{"compound": "InP (indium phosphide)", "system": "arsenic replacing phosphorus, 1 of 16 replaced", "method": "HSE06@PBE", "calculated widest gap near the Fermi level [eV]": 0.991, "calculated gap between filled and empty levels [eV]": 0.991, "experiment": "undoped InP (F-43m): band gap = 1.42 eV (Varshni fit to 0 K)"}
{"compound": "Ga4AlAs5", "space_group": "R3m", "method": "revPBE", "calculated widest gap near the Fermi level [eV]": 0.698, "calculated gap between filled and empty levels [eV]": 0.698, "experiment": "Al0.2Ga0.8As (alloy, F-43m): band gap = 1.76 eV (film, low temperature, -400 mV bias, photocurrent onset)"}
{"compound": "Ge3Si2", "space_group": "R-3m", "method": "GGA-PBEsol", "remark": "doubtful", "calculated widest gap near the Fermi level [eV]": 0.356, "calculated gap between filled and empty levels [eV]": 0.356, "experiment": "Si0.4Ge0.6 (alloy, amorphous): optical gap = 1.41 eV (film, hydrogenated alloy)"}
{"compound": "GaAlN2", "space_group": "Cm", "system": "Sn substituting for Al (site 2 of 3), 11.1% Sn", "method": "GGA-PBEsol", "calculated widest gap near the Fermi level [eV]": 2.315, "calculated gap between filled and empty levels [eV]": 0.000}
{"compound": "WMoS3Te", "space_group": "P3m1", "method": "PBE+D3(BJ)", "calculated widest gap near the Fermi level [eV]": 0.496, "calculated gap between filled and empty levels [eV]": 0.496}
{"compound": "CdZnSSe", "space_group": "P3m1", "system": "aluminum replacing cadmium (next to 1 S and 3 Se), 1 of 8 replaced", "method": "GGA-PBE", "calculated widest gap near the Fermi level [eV]": 0.947, "calculated gap between filled and empty levels [eV]": 0.000, "experiment": "Cd0.5Zn0.5S0.5Se0.5 (wurtzite, P63mc): band gap = 2.43 eV (film, 300 K, optical transmission)"}
{"compound": "GeSi4C5", "space_group": "Imm2", "method": "MS2", "calculated widest gap near the Fermi level [eV]": 1.584, "calculated gap between filled and empty levels [eV]": 1.584}
{"compound": "NaLaO2 (sodium lanthanum oxide)", "space_group": "I4_1/amd", "method": "B3LYP", "calculated widest gap near the Fermi level [eV]": 4.940, "calculated gap between filled and empty levels [eV]": 4.940}
{"compound": "In2SeS", "space_group": "Pmn2_1", "method": "HSE06@PBE", "remark": "doubtful", "calculated widest gap near the Fermi level [eV]": 1.417, "calculated gap between filled and empty levels [eV]": 1.417}
{"compound": "HfO2 (hafnium oxide)", "space_group": "P4_2/nmc", "system": "nitrogen replacing oxygen, biaxial ε∥ = +1% on (001), 12.5% N", "method": "HSE06@PBE", "calculated widest gap near the Fermi level [eV]": 2.869, "calculated gap between filled and empty levels [eV]": 2.481, "net spin moment of the cell [μB]": 1, "largest spin moment on one atom [μB]": 0.265, "experiment": "undoped HfO2 (monoclinic, P21/c): band gap = 5.7 eV"}
{"compound": "NbS2Cl2", "space_group": "C2/m", "system": "neutral lithium interstitial defect, periodic cell with 30 atoms", "method": "HSE06", "calculated widest gap near the Fermi level [eV]": 1.454, "largest spin moment on one atom [μB]": 0.084, "experiment": "undoped NbS2Cl2 (C2/m): band gap = 1.89 eV (single crystal, 298 K, indirect, optical absorption)"}
{"compound": "AlIn3P2As2", "space_group": "Pm", "method": "PBE+D3", "calculated widest gap near the Fermi level [eV]": 0.547, "calculated gap between filled and empty levels [eV]": 0.547}
{"compound": "TlCl (thallium chloride)", "space_group": "Cmcm", "system": "selenium replacing chlorine, 1 of 12 replaced", "method": "LDA", "calculated widest gap near the Fermi level [eV]": 1.715, "calculated gap between filled and empty levels [eV]": 0.000, "experiment": "undoped TlCl (cubic, Pm-3m): band gap = 3.2 eV"}
{"compound": "ZnCdAl4O8 (zinc cadmium aluminum oxide)", "space_group": "F-43m", "system": "neutral cadmium on the aluminum site, periodic cell with 28 atoms", "method": "HSE03", "remark": "doubtful", "calculated widest gap near the Fermi level [eV]": 3.293, "net spin moment of the cell [μB]": 0.981}
{"compound": "CaCd2P2", "space_group": "P-3m1", "system": "Li substituting for Cd, 1 in 12", "method": "GGA-PBEsol", "calculated widest gap near the Fermi level [eV]": 0.958, "calculated gap between filled and empty levels [eV]": 0.000, "experiment": "undoped CaCd2P2 (P-3m1): band gap = 1.58 eV (powder, photoluminescence)"}
{"compound": "gamma-Ge3N4", "space_group": "Fd-3m", "method": "MS2", "calculated widest gap near the Fermi level [eV]": 2.432, "calculated gap between filled and empty levels [eV]": 2.432}
{"compound": "Sc3InN4", "space_group": "C2/m", "system": "Sn substituting for In, 1 in 4", "method": "GGA-PBE", "calculated widest gap near the Fermi level [eV]": 0.841, "calculated gap between filled and empty levels [eV]": 0.000}
{"compound": "pre-perovskite PbTiO3", "space_group": "I4/m", "method": "PBEsol+U", "calculated widest gap near the Fermi level [eV]": 2.756, "calculated gap between filled and empty levels [eV]": 2.756}
{"compound": "LaYO3 (lanthanum yttrium oxide)", "space_group": "R32", "system": "neutral lanthanum on the yttrium site, periodic cell with 40 atoms", "method": "r²SCAN", "calculated widest gap near the Fermi level [eV]": 4.405, "calculated gap between filled and empty levels [eV]": 4.405}
{"compound": "Cd5SeTe4", "space_group": "Cm", "method": "GLLB-SC", "calculated widest gap near the Fermi level [eV]": 1.034, "calculated gap between filled and empty levels [eV]": 1.034, "experiment": "Cd5SeTe4 (alloy, F-43m): band gap = 1.43 eV (photoluminescence)"}
{"compound": "LiGaO2 (lithium gallium oxide)", "space_group": "Pna2_1", "method": "HSE06", "calculated widest gap near the Fermi level [eV]": 5.047, "calculated gap between filled and empty levels [eV]": 5.047, "experiment": "band gap = 5.6 eV (powder, optical band gap)"}
{"compound": "β-Si3N4", "space_group": "P63/m", "system": "Al substituting for Si, 1 in 12", "method": "GGA-PBE", "remark": "doubtful: the moment doesn't fit the electron count, so bands are partly filled on this k-mesh", "calculated widest gap near the Fermi level [eV]": 4.169, "calculated gap between filled and empty levels [eV]": 0.000, "experiment": "undoped Si3N4 (amorphous): band gap = 5.0 eV (stoichiometric)"}
{"compound": "In2GaAl3Sb6", "space_group": "Cm", "system": "Te substituting for Sb (site 3 of 6), 16.7% Te", "method": "r²SCAN", "calculated widest gap near the Fermi level [eV]": 0.541, "calculated gap between filled and empty levels [eV]": 0.000}
{"compound": "Ga4Se3S", "space_group": "P3m1", "system": "neutral vacancy on the selenium sublattice (site 3 of 3), periodic cell with 32 atoms", "method": "rev-vdW-DF2", "remark": "doubtful", "calculated widest gap near the Fermi level [eV]": 0.309}
{"compound": "Mg2ZnO3 (magnesium zinc oxide)", "space_group": "P-3m1", "system": "sulfur replacing oxygen (next to 6 Mg), 1 of 27 replaced", "method": "PBEsol0", "calculated widest gap near the Fermi level [eV]": 4.620, "calculated gap between filled and empty levels [eV]": 4.620}
{"compound": "CsRbNiF6", "space_group": "F-43m", "system": "Sr substituting for Rb, 1 in 4", "method": "GGA-PBE", "calculated widest gap near the Fermi level [eV]": 1.499, "calculated gap between filled and empty levels [eV]": 0.000}
{"compound": "Y2InGaAl2N6", "space_group": "P1", "system": "neutral vacancy on the nitrogen sublattice (site 1 of 6), periodic cell with 36 atoms", "method": "GGA-PBE", "calculated widest gap near the Fermi level [eV]": 1.761, "calculated gap between filled and empty levels [eV]": 0.198}
{"compound": "Li2CdZnP2 (lithium cadmium zinc phosphide)", "space_group": "R3m", "system": "neutral vacancy on the zinc sublattice, periodic cell with 24 atoms", "method": "GGA-PBE", "calculated widest gap near the Fermi level [eV]": 1.004, "calculated gap between filled and empty levels [eV]": 0.000}
{"compound": "Li4NF", "space_group": "I4_1/a", "system": "neutral interstitial fluorine, periodic cell with 24 atoms", "method": "HSE06", "calculated widest gap near the Fermi level [eV]": 2.568, "calculated gap between filled and empty levels [eV]": 0.000, "net spin moment of the cell [μB]": 1, "largest spin moment on one atom [μB]": 0.264}
{"compound": "BaSr2P2O8", "space_group": "R-3m", "system": "lead replacing strontium, 1 of 4 replaced", "method": "GGA-PBE", "calculated widest gap near the Fermi level [eV]": 4.041, "calculated gap between filled and empty levels [eV]": 4.041}
{"compound": "Si5GeN8", "space_group": "Cc", "system": "Ga substituting for Si (site 2 of 5), 1 in 10", "method": "GGA-PBEsol", "calculated widest gap near the Fermi level [eV]": 4.109, "calculated gap between filled and empty levels [eV]": 0.000}
{"compound": "GeSiN2O", "space_group": "P2_1", "system": "boron replacing silicon, 1 of 6 replaced", "method": "PBEsol0", "calculated widest gap near the Fermi level [eV]": 4.079, "calculated gap between filled and empty levels [eV]": 1.519, "net spin moment of the cell [μB]": 1, "largest spin moment on one atom [μB]": 0.374}